Relaxed structures from a DFT study of Fe on W's site in WS2 (P63/mmc)

They can include metastable forms and reference structures, such as a clean host or a free molecule. Learned potentials proposed many of the starting structures, and made any amorphous part.

A periodic cell (FeS36W17, atomic moments summing to 2 μB), relaxed in r2SCAN+rVV10 with forces of up to 0.10 eV/Å left:
54
Lattice="9.5115 0 0 4.7557 8.2372 0 0 0 12.4942" pbc="T T T"
S 7.936 6.428 1.544
S 11.09 6.411 1.548
S 4.744 0.911 1.55
S 7.977 0.931 1.633
S 9.518 3.612 1.636
S 3.187 3.663 1.559
S 6.377 3.652 1.572
S 4.764 6.391 1.556
S 1.472 0.97 1.668
W 3.188 1.85 3.124
W 6.316 1.809 3.124
Fe 9.436 1.869 3.122
W 4.774 4.563 3.123
W 7.943 4.62 3.125
W 11.135 4.594 3.123
W 6.336 7.282 3.122
W 9.505 7.326 3.123
W 12.682 7.268 3.122
S 7.976 0.929 4.614
S 1.472 0.97 4.58
S 9.517 3.614 4.611
S 4.744 0.91 4.697
S 3.187 3.663 4.687
S 6.377 3.652 4.676
S 4.764 6.392 4.689
S 7.936 6.429 4.702
S 11.091 6.411 4.698
S 3.17 1.829 7.809
S 6.343 1.829 7.809
S 9.512 1.83 7.811
S 4.757 4.575 7.812
S 7.928 4.576 7.81
S 11.097 4.575 7.81
S 6.341 7.323 7.81
S 9.513 7.322 7.812
S 12.683 7.322 7.81
W 1.589 0.92 9.371
W 4.761 0.92 9.37
W 7.932 0.919 9.37
W 3.175 3.663 9.37
W 6.348 3.664 9.37
W 9.517 3.664 9.37
W 4.761 6.411 9.37
W 7.931 6.411 9.37
W 11.103 6.41 9.37
S 3.17 1.829 10.931
S 6.342 1.829 10.931
S 9.512 1.83 10.93
S 4.757 4.575 10.929
S 7.928 4.575 10.93
S 11.097 4.574 10.93
S 6.342 7.323 10.931
S 9.513 7.321 10.929
S 12.683 7.322 10.931

A periodic cell (FeS36W17, charge -1, net moment 3 μB), relaxed in HSE06 with forces of up to 0.27 eV/Å left:
54
Lattice="9.5115 0 0 4.7557 8.2372 0 0 0 12.4942" pbc="T T T"
S 1.591 0.912 1.613
S 4.762 0.913 1.557
S 7.943 0.933 1.621
S 9.497 3.632 1.618
S 3.167 3.676 1.575
S 6.34 3.682 1.573
S 4.763 6.435 1.585
S 7.951 6.406 1.56
S 11.084 6.4 1.565
Fe 9.508 1.63 3.11
W 3.196 1.844 3.119
W 6.304 1.854 3.12
W 4.751 4.588 3.12
W 7.904 4.593 3.125
W 11.099 4.58 3.125
W 6.398 7.311 3.117
W 9.512 7.317 3.12
W 12.64 7.31 3.117
S 1.584 0.915 4.62
S 7.95 0.937 4.609
S 9.498 3.652 4.642
S 4.76 0.912 4.682
S 3.169 3.674 4.667
S 6.338 3.68 4.671
S 4.763 6.438 4.652
S 7.948 6.412 4.682
S 11.087 6.406 4.676
S 3.17 1.835 7.819
S 6.342 1.835 7.819
S 9.511 1.835 7.818
S 4.755 4.581 7.819
S 7.927 4.58 7.818
S 11.095 4.579 7.817
S 6.341 7.326 7.819
S 9.512 7.326 7.82
S 12.681 7.327 7.819
W 1.589 0.924 9.367
W 4.761 0.924 9.368
W 7.932 0.924 9.367
W 3.174 3.67 9.367
W 6.347 3.67 9.367
W 9.516 3.669 9.367
W 4.76 6.416 9.367
W 7.931 6.414 9.367
W 11.102 6.414 9.367
S 3.17 1.834 10.915
S 6.342 1.834 10.915
S 9.512 1.835 10.916
S 4.755 4.58 10.915
S 7.927 4.579 10.916
S 11.095 4.579 10.916
S 6.341 7.326 10.915
S 9.512 7.325 10.915
S 12.682 7.326 10.916

A periodic cell (FeS36W17, charge -2, net moment 4 μB), relaxed in HSE06 with forces of up to 0.19 eV/Å left:
54
Lattice="9.5115 0 0 4.7557 8.2372 0 0 0 12.4942" pbc="T T T"
S 4.766 0.913 1.55
S 1.564 0.919 1.611
S 7.975 0.937 1.631
S 3.157 3.66 1.579
S 6.347 3.67 1.579
S 9.504 3.674 1.597
S 4.763 6.394 1.575
S 7.936 6.423 1.57
S 11.094 6.424 1.554
Fe 9.495 1.719 3.125
W 3.195 1.824 3.119
W 6.307 1.839 3.124
W 4.75 4.567 3.121
W 7.917 4.602 3.12
W 11.094 4.607 3.12
W 6.351 7.29 3.121
W 9.516 7.33 3.12
W 12.672 7.28 3.118
S 1.557 0.92 4.622
S 7.972 0.939 4.612
S 9.507 3.671 4.643
S 4.761 0.912 4.692
S 3.156 3.66 4.661
S 6.348 3.672 4.664
S 4.762 6.395 4.665
S 7.937 6.422 4.671
S 11.096 6.425 4.686
S 3.17 1.833 7.817
S 6.343 1.833 7.817
S 9.512 1.835 7.816
S 4.756 4.579 7.817
S 7.928 4.578 7.816
S 11.095 4.578 7.816
S 6.34 7.325 7.817
S 9.512 7.325 7.818
S 12.683 7.325 7.817
W 1.589 0.922 9.367
W 4.761 0.922 9.367
W 7.932 0.922 9.367
W 3.174 3.667 9.367
W 6.346 3.668 9.367
W 9.516 3.667 9.367
W 4.761 6.413 9.367
W 7.93 6.412 9.367
W 11.102 6.412 9.367
S 3.17 1.832 10.917
S 6.343 1.832 10.917
S 9.513 1.833 10.918
S 4.756 4.578 10.917
S 7.927 4.578 10.918
S 11.096 4.578 10.918
S 6.341 7.325 10.917
S 9.513 7.324 10.916
S 12.683 7.325 10.917

A periodic cell (FeS36W17, charge -2, net moment 4 μB), relaxed in HSE06 with forces of up to 0.31 eV/Å left:
54
Lattice="9.5115 0 0 4.7557 8.2372 0 0 0 12.4942" pbc="T T T"
S 1.617 0.891 1.584
S 4.754 0.917 1.563
S 7.893 0.897 1.581
S 3.171 3.666 1.576
S 6.354 3.665 1.582
S 9.505 3.701 1.587
S 4.762 6.424 1.585
S 7.945 6.418 1.559
S 11.091 6.408 1.562
W 3.194 1.833 3.12
W 6.305 1.824 3.12
Fe 9.494 1.786 3.122
W 4.756 4.578 3.12
W 7.923 4.617 3.12
W 11.104 4.598 3.12
W 6.38 7.301 3.119
W 9.51 7.321 3.12
W 12.65 7.297 3.12
S 1.616 0.892 4.654
S 4.753 0.916 4.677
S 7.893 0.895 4.662
S 3.17 3.666 4.664
S 6.354 3.664 4.658
S 9.505 3.7 4.654
S 4.763 6.424 4.656
S 7.945 6.418 4.681
S 11.091 6.407 4.678
S 3.17 1.832 7.816
S 6.342 1.831 7.816
S 9.512 1.832 7.816
S 4.756 4.577 7.817
S 7.927 4.577 7.816
S 11.096 4.577 7.816
S 6.341 7.324 7.817
S 9.512 7.325 7.817
S 12.682 7.324 7.816
W 1.59 0.92 9.367
W 4.76 0.922 9.367
W 7.931 0.92 9.367
W 3.174 3.665 9.367
W 6.346 3.666 9.367
W 9.516 3.667 9.367
W 4.76 6.412 9.367
W 7.93 6.411 9.367
W 11.102 6.41 9.367
S 3.17 1.831 10.918
S 6.343 1.831 10.918
S 9.512 1.832 10.918
S 4.756 4.577 10.917
S 7.927 4.577 10.918
S 11.097 4.576 10.918
S 6.342 7.324 10.918
S 9.513 7.323 10.917
S 12.682 7.324 10.918

A periodic cell (FeS36W17, charge -3, net moment 5 μB), relaxed in HSE06 with forces of up to 0.12 eV/Å left:
54
Lattice="9.5115 0 0 4.7557 8.2372 0 0 0 12.4942" pbc="T T T"
S 4.762 0.912 1.549
S 1.598 0.909 1.586
S 7.918 0.913 1.582
S 3.163 3.658 1.581
S 6.344 3.667 1.579
S 9.511 3.69 1.575
S 4.762 6.41 1.583
S 7.935 6.418 1.573
S 11.096 6.421 1.554
W 3.206 1.816 3.122
W 6.3 1.827 3.119
Fe 9.505 1.825 3.119
W 4.751 4.573 3.12
W 7.918 4.599 3.117
W 11.1 4.612 3.118
W 6.355 7.303 3.124
W 9.516 7.327 3.12
W 12.661 7.29 3.122
S 1.606 0.904 4.665
S 4.765 0.911 4.692
S 7.918 0.91 4.659
S 3.162 3.66 4.659
S 6.347 3.667 4.657
S 9.511 3.68 4.654
S 4.76 6.407 4.662
S 7.938 6.413 4.667
S 11.095 6.418 4.686
S 3.17 1.83 7.815
S 6.343 1.829 7.814
S 9.512 1.832 7.814
S 4.756 4.577 7.815
S 7.927 4.576 7.816
S 11.096 4.576 7.815
S 6.34 7.323 7.816
S 9.512 7.324 7.817
S 12.682 7.326 7.813
W 1.59 0.92 9.366
W 4.761 0.921 9.368
W 7.93 0.919 9.367
W 3.174 3.665 9.367
W 6.346 3.663 9.367
W 9.516 3.665 9.368
W 4.759 6.412 9.367
W 7.929 6.41 9.367
W 11.103 6.411 9.367
S 3.169 1.83 10.92
S 6.344 1.828 10.921
S 9.513 1.83 10.921
S 4.757 4.576 10.919
S 7.926 4.575 10.919
S 11.097 4.576 10.919
S 6.341 7.324 10.919
S 9.513 7.322 10.917
S 12.682 7.325 10.92

A periodic cell (FeS36W17, charge -4), relaxed in HSE06 with forces of up to 0.18 eV/Å left:
54
Lattice="9.5115 0 0 4.7557 8.2372 0 0 0 12.4942" pbc="T T T"
S 1.694 0.862 1.486
S 4.769 0.914 1.536
S 7.877 0.939 1.531
S 3.118 3.703 1.621
S 6.346 3.733 1.61
S 4.755 6.425 1.573
S 7.982 6.356 1.597
S 11.076 6.383 1.587
S 9.501 3.424 1.915
Fe 9.574 1.298 2.883
W 3.217 1.837 3.106
W 6.26 1.896 3.111
W 4.736 4.609 3.14
W 6.4 7.338 3.081
W 9.528 7.335 3.142
W 12.643 7.365 3.092
W 7.887 4.616 3.238
W 11.082 4.644 3.232
S 1.536 0.984 4.535
S 8.031 1.078 4.495
S 4.76 6.483 4.641
S 4.761 0.93 4.7
S 3.163 3.67 4.691
S 6.294 3.7 4.707
S 7.92 6.498 4.703
S 11.137 6.508 4.716
S 9.494 3.877 4.879
S 3.161 1.848 7.824
S 6.351 1.841 7.814
S 9.503 1.843 7.818
S 4.758 4.595 7.82
S 7.915 4.58 7.812
S 11.099 4.581 7.798
S 6.346 7.334 7.827
S 9.511 7.338 7.829
S 12.676 7.329 7.812
W 1.586 0.938 9.374
W 7.92 0.921 9.375
W 4.771 0.956 9.374
W 3.159 3.685 9.374
W 6.352 3.658 9.376
W 9.515 3.687 9.367
W 4.755 6.428 9.375
W 7.932 6.395 9.373
W 11.104 6.389 9.37
S 6.354 1.842 10.936
S 9.506 1.845 10.924
S 3.164 1.851 10.921
S 4.758 4.592 10.926
S 7.921 4.578 10.934
S 11.094 4.583 10.943
S 6.35 7.335 10.923
S 9.514 7.333 10.912
S 12.674 7.328 10.933

A periodic cell (FeS36W17, charge -4), relaxed in HSE06 with forces of up to 0.20 eV/Å left:
54
Lattice="9.5115 0 0 4.7557 8.2372 0 0 0 12.4942" pbc="T T T"
S 1.692 0.87 1.498
S 4.77 0.924 1.532
S 7.883 0.925 1.547
S 3.134 3.709 1.609
S 6.342 3.732 1.607
S 4.76 6.432 1.576
S 7.978 6.364 1.596
S 11.068 6.383 1.588
S 9.484 3.49 1.835
Fe 9.6 1.372 2.901
W 3.228 1.853 3.107
W 6.26 1.894 3.112
W 4.737 4.612 3.137
W 6.408 7.333 3.089
W 9.519 7.343 3.139
W 12.638 7.346 3.097
W 7.885 4.612 3.222
W 11.087 4.618 3.211
S 1.54 0.975 4.547
S 8.016 1.056 4.51
S 4.761 6.481 4.641
S 4.764 0.937 4.705
S 3.169 3.678 4.689
S 6.294 3.699 4.705
S 7.927 6.483 4.701
S 11.116 6.486 4.705
S 9.494 3.839 4.838
S 6.355 1.834 7.816
S 9.51 1.836 7.824
S 3.165 1.869 7.825
S 7.918 4.539 7.792
S 4.764 4.59 7.832
S 11.082 4.593 7.825
S 6.357 7.338 7.844
S 12.68 7.328 7.828
S 9.487 7.351 7.852
W 7.933 0.926 9.379
W 1.597 0.969 9.378
W 4.764 0.993 9.377
W 3.168 3.691 9.376
W 6.359 3.652 9.378
W 9.492 3.664 9.373
W 7.931 6.315 9.375
W 4.763 6.421 9.377
W 11.09 6.421 9.376
S 6.354 1.834 10.938
S 9.511 1.839 10.929
S 3.166 1.871 10.928
S 4.763 4.589 10.922
S 11.079 4.591 10.925
S 6.359 7.334 10.909
S 9.488 7.347 10.9
S 12.678 7.324 10.927
S 7.923 4.537 10.961

A periodic cell (FeS36W17, charge -4, net moment 4 μB), relaxed in HSE06 with forces of up to 0.25 eV/Å left:
54
Lattice="9.5115 0 0 4.7557 8.2372 0 0 0 12.4942" pbc="T T T"
S 4.763 0.912 1.55
S 1.6 0.907 1.585
S 7.915 0.91 1.581
S 3.164 3.659 1.582
S 6.344 3.667 1.581
S 9.512 3.691 1.576
S 4.762 6.408 1.582
S 7.936 6.417 1.575
S 11.096 6.421 1.555
W 3.205 1.816 3.121
W 6.301 1.828 3.119
Fe 9.505 1.831 3.119
W 4.751 4.573 3.12
W 7.919 4.599 3.118
W 11.1 4.613 3.119
W 6.355 7.303 3.122
W 9.517 7.327 3.12
W 12.662 7.29 3.121
S 1.605 0.904 4.661
S 4.764 0.911 4.691
S 7.916 0.909 4.659
S 3.163 3.659 4.657
S 6.347 3.667 4.657
S 9.511 3.684 4.657
S 4.761 6.407 4.66
S 7.937 6.414 4.665
S 11.096 6.418 4.684
S 3.158 1.839 7.832
S 6.347 1.826 7.822
S 9.539 1.852 7.845
S 4.755 4.57 7.814
S 7.904 4.58 7.801
S 11.104 4.593 7.814
S 6.336 7.281 7.784
S 9.508 7.325 7.82
S 12.685 7.331 7.821
W 1.613 0.82 9.368
W 4.76 0.918 9.368
W 7.94 0.925 9.367
W 3.165 3.694 9.368
W 6.345 3.669 9.367
W 9.506 3.743 9.367
W 4.767 6.396 9.368
W 7.904 6.395 9.368
W 11.106 6.415 9.367
S 3.158 1.839 10.904
S 6.348 1.826 10.913
S 9.539 1.851 10.889
S 4.756 4.568 10.922
S 7.904 4.579 10.933
S 11.104 4.594 10.921
S 9.509 7.323 10.916
S 12.685 7.33 10.913
S 6.337 7.281 10.952

A periodic cell (FeS36W17), relaxed in HSE06:
54
Lattice="9.5115 0 0 4.7557 8.2372 0 0 0 12.4942" pbc="T T T"
S 4.753 0.92 1.58
S 3.144 3.628 1.584
S 6.376 3.63 1.587
S 9.51 3.703 1.601
S 4.756 6.327 1.554
S 7.921 6.434 1.561
S 11.1 6.436 1.563
S 1.421 0.954 1.695
S 8.096 0.961 1.698
W 3.145 1.803 3.124
W 6.355 1.802 3.123
Fe 9.514 2.07 3.123
W 4.753 4.525 3.123
W 7.951 4.619 3.124
W 11.071 4.607 3.123
W 6.283 7.225 3.123
W 12.728 7.232 3.122
W 9.506 7.338 3.123
S 8.095 0.959 4.548
S 1.423 0.953 4.554
S 9.511 3.705 4.647
S 4.753 0.92 4.666
S 3.144 3.628 4.663
S 6.376 3.63 4.66
S 4.755 6.327 4.691
S 7.921 6.434 4.686
S 11.102 6.436 4.683
S 3.169 1.825 7.822
S 6.342 1.825 7.822
S 9.511 1.828 7.823
S 4.756 4.569 7.824
S 7.926 4.573 7.823
S 11.097 4.573 7.823
S 6.34 7.32 7.823
S 9.512 7.32 7.824
S 12.683 7.319 7.822
W 1.589 0.917 9.37
W 4.761 0.917 9.37
W 7.933 0.916 9.37
W 3.175 3.66 9.37
W 6.347 3.66 9.37
W 9.516 3.662 9.37
W 4.761 6.407 9.37
W 7.931 6.409 9.37
W 11.103 6.408 9.37
S 3.169 1.826 10.919
S 6.343 1.825 10.919
S 9.511 1.828 10.917
S 4.756 4.569 10.917
S 7.926 4.573 10.917
S 11.097 4.573 10.917
S 6.34 7.319 10.918
S 9.512 7.319 10.917
S 12.683 7.319 10.918

A periodic cell (FeS36W17, charge +2), relaxed in DD-RSH-CAM with forces of up to 0.15 eV/Å left:
54
Lattice="9.5115 0 0 4.7557 8.2372 0 0 0 12.4942" pbc="T T T"
S 7.941 6.415 1.549
S 1.512 0.94 1.645
S 4.75 0.912 1.576
S 9.502 3.611 1.625
S 3.165 3.65 1.575
S 6.356 3.654 1.579
S 4.763 6.415 1.577
S 11.088 6.405 1.565
S 8.016 0.961 1.668
W 3.165 1.825 3.13
W 6.315 1.821 3.129
Fe 9.527 1.865 3.125
W 4.751 4.569 3.124
W 7.925 4.606 3.126
W 11.091 4.576 3.119
W 6.369 7.291 3.122
W 9.508 7.32 3.124
W 12.66 7.29 3.119
S 1.513 0.938 4.612
S 8.017 0.958 4.581
S 9.504 3.608 4.616
S 4.749 0.911 4.678
S 3.16 3.659 4.673
S 6.357 3.658 4.672
S 4.759 6.414 4.669
S 7.941 6.414 4.7
S 11.089 6.407 4.678
S 3.17 1.826 7.825
S 6.339 1.825 7.825
S 9.511 1.829 7.825
S 4.754 4.574 7.826
S 7.927 4.574 7.823
S 11.094 4.572 7.822
S 6.341 7.32 7.824
S 9.509 7.322 7.825
S 12.682 7.321 7.823
W 1.589 0.919 9.371
W 4.759 0.92 9.374
W 7.933 0.921 9.37
W 3.174 3.665 9.37
W 6.347 3.665 9.369
W 9.515 3.666 9.37
W 4.76 6.414 9.371
W 7.931 6.412 9.371
W 11.101 6.41 9.368
S 3.165 1.83 10.919
S 6.341 1.831 10.918
S 9.51 1.831 10.916
S 4.753 4.576 10.915
S 7.924 4.577 10.917
S 11.094 4.578 10.916
S 6.339 7.325 10.918
S 9.511 7.319 10.916
S 12.677 7.323 10.916

A periodic cell (FeS36W17, charge +2, net moment 2 μB), relaxed in DD-RSH-CAM with forces of up to 0.11 eV/Å left:
54
Lattice="9.5115 0 0 4.7557 8.2372 0 0 0 12.4942" pbc="T T T"
S 1.6 0.884 1.584
S 4.761 0.902 1.557
S 7.957 0.926 1.617
S 3.15 3.647 1.586
S 6.344 3.661 1.582
S 9.499 3.705 1.574
S 4.758 6.397 1.581
S 7.938 6.415 1.558
S 11.09 6.421 1.556
W 3.187 1.8 3.126
W 6.307 1.821 3.123
Fe 9.521 1.843 3.125
W 4.745 4.565 3.124
W 7.92 4.615 3.124
W 11.079 4.607 3.122
W 6.369 7.288 3.124
W 9.516 7.326 3.124
W 12.659 7.286 3.124
S 7.956 0.926 4.631
S 1.601 0.886 4.666
S 4.762 0.903 4.691
S 3.148 3.651 4.662
S 6.343 3.662 4.665
S 9.497 3.706 4.672
S 4.757 6.399 4.668
S 7.937 6.417 4.69
S 11.088 6.421 4.691
S 3.169 1.829 7.827
S 6.34 1.828 7.827
S 9.511 1.83 7.827
S 4.754 4.575 7.827
S 7.925 4.575 7.826
S 11.095 4.575 7.826
S 6.339 7.32 7.826
S 9.509 7.321 7.827
S 12.681 7.322 7.826
W 1.59 0.92 9.371
W 4.76 0.92 9.371
W 7.933 0.921 9.371
W 3.175 3.666 9.371
W 6.346 3.666 9.37
W 9.516 3.667 9.37
W 4.761 6.413 9.371
W 7.93 6.412 9.37
W 11.101 6.412 9.37
S 3.168 1.83 10.915
S 6.34 1.83 10.915
S 9.51 1.831 10.914
S 4.754 4.575 10.914
S 7.924 4.576 10.915
S 11.094 4.577 10.915
S 6.339 7.322 10.915
S 9.509 7.321 10.914
S 12.679 7.323 10.915

A periodic cell (FeS36W17, charge -2, net moment 4 μB), relaxed in DD-RSH-CAM with forces of up to 0.36 eV/Å left:
54
Lattice="9.5115 0 0 4.7557 8.2372 0 0 0 12.4942" pbc="T T T"
S 1.617 0.89 1.579
S 4.754 0.917 1.561
S 7.895 0.896 1.578
S 3.17 3.665 1.577
S 6.356 3.664 1.581
S 9.506 3.712 1.583
S 4.762 6.416 1.581
S 7.943 6.421 1.559
S 11.092 6.413 1.558
W 3.197 1.831 3.12
W 6.3 1.824 3.121
Fe 9.497 1.792 3.123
W 4.757 4.576 3.12
W 7.924 4.623 3.12
W 11.106 4.607 3.12
W 6.374 7.293 3.12
W 9.51 7.323 3.12
W 12.655 7.286 3.12
S 1.616 0.889 4.66
S 4.754 0.916 4.679
S 7.895 0.894 4.665
S 3.17 3.665 4.663
S 6.356 3.664 4.659
S 9.506 3.71 4.658
S 4.763 6.415 4.659
S 7.943 6.421 4.681
S 11.093 6.412 4.682
S 3.17 1.831 7.815
S 6.342 1.831 7.815
S 9.511 1.832 7.815
S 4.756 4.577 7.816
S 7.927 4.577 7.815
S 11.096 4.576 7.814
S 6.34 7.323 7.816
S 9.512 7.324 7.816
S 12.682 7.324 7.815
W 1.589 0.92 9.367
W 4.76 0.921 9.367
W 7.931 0.92 9.367
W 3.174 3.665 9.367
W 6.346 3.665 9.367
W 9.516 3.667 9.367
W 4.759 6.412 9.367
W 7.93 6.411 9.367
W 11.102 6.41 9.367
S 3.169 1.83 10.919
S 6.342 1.83 10.919
S 9.512 1.831 10.919
S 4.756 4.576 10.918
S 7.926 4.576 10.918
S 11.097 4.576 10.919
S 6.341 7.323 10.918
S 9.513 7.322 10.918
S 12.682 7.324 10.919

A periodic cell (FeS36W17, charge -3, net moment 5 μB), relaxed in DD-RSH-CAM with forces of up to 0.14 eV/Å left:
54
Lattice="9.5115 0 0 4.7557 8.2372 0 0 0 12.4942" pbc="T T T"
S 4.763 0.911 1.542
S 11.095 6.423 1.548
S 1.602 0.907 1.582
S 7.916 0.912 1.578
S 3.163 3.659 1.579
S 6.344 3.667 1.577
S 9.512 3.693 1.572
S 4.762 6.409 1.581
S 7.936 6.419 1.571
W 3.213 1.816 3.122
W 6.294 1.827 3.119
Fe 9.506 1.825 3.119
W 4.75 4.573 3.12
W 7.917 4.602 3.117
W 11.102 4.618 3.118
W 6.357 7.3 3.124
W 9.517 7.328 3.12
W 12.658 7.286 3.122
S 1.61 0.903 4.668
S 4.766 0.91 4.698
S 7.916 0.909 4.663
S 3.162 3.66 4.661
S 6.347 3.668 4.659
S 9.512 3.684 4.659
S 4.761 6.407 4.663
S 7.939 6.414 4.669
S 11.095 6.419 4.692
S 3.17 1.83 7.812
S 6.342 1.829 7.811
S 9.511 1.832 7.811
S 4.756 4.577 7.812
S 7.926 4.575 7.813
S 11.095 4.575 7.812
S 6.339 7.323 7.813
S 9.512 7.324 7.814
S 12.681 7.326 7.811
W 1.589 0.92 9.366
W 4.761 0.921 9.368
W 7.93 0.919 9.367
W 3.174 3.665 9.367
W 6.345 3.663 9.367
W 9.516 3.665 9.368
W 4.758 6.412 9.367
W 7.929 6.41 9.367
W 11.103 6.411 9.367
S 3.169 1.829 10.923
S 6.344 1.828 10.924
S 9.512 1.83 10.923
S 4.756 4.576 10.922
S 7.925 4.575 10.921
S 11.096 4.576 10.922
S 6.34 7.323 10.921
S 9.513 7.322 10.92
S 12.681 7.324 10.923

A periodic cell (FeS36W17, charge -4), relaxed in DD-RSH-CAM with forces of up to 0.14 eV/Å left:
54
Lattice="9.5115 0 0 4.7557 8.2372 0 0 0 12.4942" pbc="T T T"
S 1.704 0.889 1.488
S 4.769 0.913 1.532
S 7.827 0.906 1.492
S 3.132 3.706 1.621
S 6.362 3.722 1.615
S 4.76 6.424 1.577
S 7.969 6.37 1.604
S 11.073 6.385 1.579
S 9.508 3.499 1.866
Fe 9.52 1.354 2.884
W 3.246 1.844 3.11
W 6.256 1.871 3.111
W 4.746 4.611 3.142
W 6.381 7.341 3.091
W 9.527 7.342 3.145
W 12.642 7.327 3.099
W 7.91 4.624 3.232
W 11.092 4.653 3.225
S 7.978 1.033 4.544
S 1.56 1.003 4.554
S 4.766 0.93 4.713
S 3.175 3.673 4.693
S 6.313 3.688 4.7
S 4.762 6.473 4.654
S 7.912 6.498 4.701
S 11.127 6.5 4.727
S 9.506 3.864 4.865
S 3.17 1.843 7.821
S 6.345 1.839 7.813
S 9.509 1.838 7.813
S 4.757 4.592 7.812
S 7.922 4.584 7.814
S 11.095 4.582 7.803
S 6.339 7.331 7.822
S 9.515 7.333 7.818
S 12.68 7.332 7.812
W 1.589 0.931 9.374
W 4.77 0.934 9.373
W 7.927 0.928 9.374
W 3.166 3.686 9.373
W 6.343 3.664 9.372
W 9.515 3.674 9.368
W 4.756 6.421 9.374
W 7.932 6.414 9.373
W 11.101 6.405 9.37
S 3.171 1.846 10.924
S 6.347 1.842 10.933
S 9.512 1.837 10.93
S 4.759 4.588 10.931
S 7.923 4.58 10.927
S 11.089 4.584 10.938
S 6.342 7.331 10.926
S 9.516 7.33 10.925
S 12.679 7.328 10.932

A periodic cell (FeS36W17, charge -4, net moment 6 μB), relaxed in DD-RSH-CAM with forces of up to 0.21 eV/Å left:
54
Lattice="9.5115 0 0 4.7557 8.2372 0 0 0 12.4942" pbc="T T T"
S 4.764 0.931 1.549
S 1.594 0.927 1.591
S 7.924 0.93 1.591
S 3.163 3.679 1.586
S 6.346 3.685 1.586
S 9.513 3.711 1.579
S 4.763 6.424 1.585
S 7.933 6.437 1.578
S 11.097 6.443 1.555
W 3.21 1.834 3.126
W 6.295 1.845 3.125
Fe 9.507 1.869 3.14
W 4.752 4.592 3.125
W 7.919 4.622 3.126
W 11.101 4.64 3.125
W 6.354 7.32 3.127
W 9.515 7.347 3.124
W 12.662 7.304 3.126
S 1.605 0.923 4.669
S 4.764 0.93 4.699
S 7.916 0.925 4.668
S 3.163 3.678 4.662
S 6.346 3.685 4.663
S 9.514 3.722 4.676
S 4.763 6.422 4.668
S 7.935 6.436 4.672
S 11.096 6.442 4.694
S 6.36 1.823 7.809
S 9.51 1.827 7.823
S 3.165 1.866 7.822
S 7.922 4.515 7.781
S 4.768 4.581 7.83
S 11.085 4.586 7.827
S 6.363 7.33 7.84
S 12.681 7.315 7.825
S 9.474 7.345 7.859
W 7.931 0.914 9.377
W 1.603 0.965 9.376
W 4.769 1.003 9.378
W 6.366 3.637 9.379
W 3.174 3.683 9.377
W 9.492 3.653 9.379
W 7.92 6.276 9.378
W 4.769 6.414 9.377
W 11.089 6.416 9.377
S 6.361 1.822 10.948
S 9.511 1.824 10.931
S 3.164 1.866 10.933
S 4.768 4.582 10.926
S 11.086 4.587 10.928
S 6.364 7.33 10.914
S 9.476 7.343 10.897
S 12.682 7.314 10.928
S 7.923 4.515 10.976

A periodic cell (FeS36W17, charge -4, net moment 4 μB), relaxed in DD-RSH-CAM with forces of up to 0.24 eV/Å left:
54
Lattice="9.5115 0 0 4.7557 8.2372 0 0 0 12.4942" pbc="T T T"
S 4.764 0.911 1.543
S 11.096 6.422 1.549
S 1.603 0.906 1.58
S 7.914 0.909 1.577
S 3.164 3.659 1.58
S 6.344 3.667 1.578
S 9.512 3.693 1.572
S 4.762 6.408 1.581
S 7.937 6.418 1.573
W 3.211 1.816 3.121
W 6.295 1.828 3.119
Fe 9.506 1.831 3.119
W 4.75 4.572 3.12
W 7.917 4.602 3.117
W 11.102 4.618 3.119
W 6.356 7.3 3.122
W 9.517 7.328 3.12
W 12.659 7.285 3.121
S 1.608 0.904 4.665
S 4.765 0.91 4.697
S 7.914 0.908 4.663
S 3.163 3.66 4.66
S 6.347 3.668 4.658
S 9.512 3.687 4.661
S 4.761 6.407 4.662
S 7.939 6.415 4.667
S 11.095 6.42 4.69
S 3.159 1.838 7.828
S 6.348 1.826 7.819
S 9.539 1.852 7.841
S 4.754 4.57 7.81
S 7.902 4.58 7.798
S 11.103 4.592 7.812
S 6.336 7.282 7.782
S 9.509 7.325 7.816
S 12.684 7.331 7.817
W 1.614 0.822 9.368
W 4.762 0.918 9.368
W 7.94 0.924 9.367
W 3.165 3.691 9.368
W 6.343 3.667 9.367
W 9.504 3.741 9.367
W 4.766 6.396 9.368
W 7.905 6.395 9.368
W 11.105 6.415 9.367
S 3.159 1.838 10.908
S 6.349 1.826 10.917
S 9.539 1.851 10.893
S 4.755 4.569 10.925
S 7.902 4.579 10.936
S 11.103 4.593 10.923
S 9.51 7.323 10.92
S 12.684 7.33 10.917
S 6.337 7.282 10.954

A periodic cell (FeS36W17), relaxed in DD-RSH-CAM with forces of up to 0.30 eV/Å left:
54
Lattice="9.5115 0 0 4.7557 8.2372 0 0 0 12.4942" pbc="T T T"
S 4.752 0.914 1.576
S 3.146 3.628 1.581
S 6.376 3.63 1.586
S 9.508 3.706 1.601
S 4.756 6.335 1.553
S 7.92 6.433 1.56
S 11.103 6.433 1.564
S 1.435 0.954 1.686
S 8.085 0.964 1.69
W 3.156 1.805 3.124
W 6.34 1.801 3.123
Fe 9.516 2.046 3.123
W 4.754 4.528 3.124
W 7.951 4.621 3.124
W 11.069 4.602 3.123
W 6.286 7.231 3.123
W 12.726 7.241 3.122
W 9.506 7.333 3.123
S 1.437 0.953 4.562
S 8.084 0.962 4.556
S 9.509 3.707 4.647
S 4.753 0.913 4.67
S 3.147 3.628 4.666
S 6.376 3.629 4.661
S 4.756 6.336 4.692
S 7.921 6.433 4.688
S 11.104 6.434 4.681
S 3.168 1.826 7.819
S 6.342 1.825 7.819
S 9.511 1.828 7.82
S 4.755 4.569 7.822
S 7.926 4.573 7.821
S 11.096 4.573 7.82
S 6.34 7.32 7.82
S 9.511 7.32 7.821
S 12.683 7.319 7.82
W 1.589 0.917 9.37
W 4.76 0.917 9.37
W 7.933 0.917 9.37
W 3.174 3.66 9.37
W 6.347 3.66 9.37
W 9.516 3.662 9.37
W 4.761 6.407 9.37
W 7.931 6.409 9.37
W 11.102 6.409 9.37
S 3.169 1.826 10.921
S 6.342 1.825 10.921
S 9.511 1.828 10.92
S 4.755 4.569 10.919
S 7.926 4.573 10.919
S 11.096 4.573 10.919
S 6.34 7.32 10.921
S 9.512 7.32 10.919
S 12.683 7.319 10.92
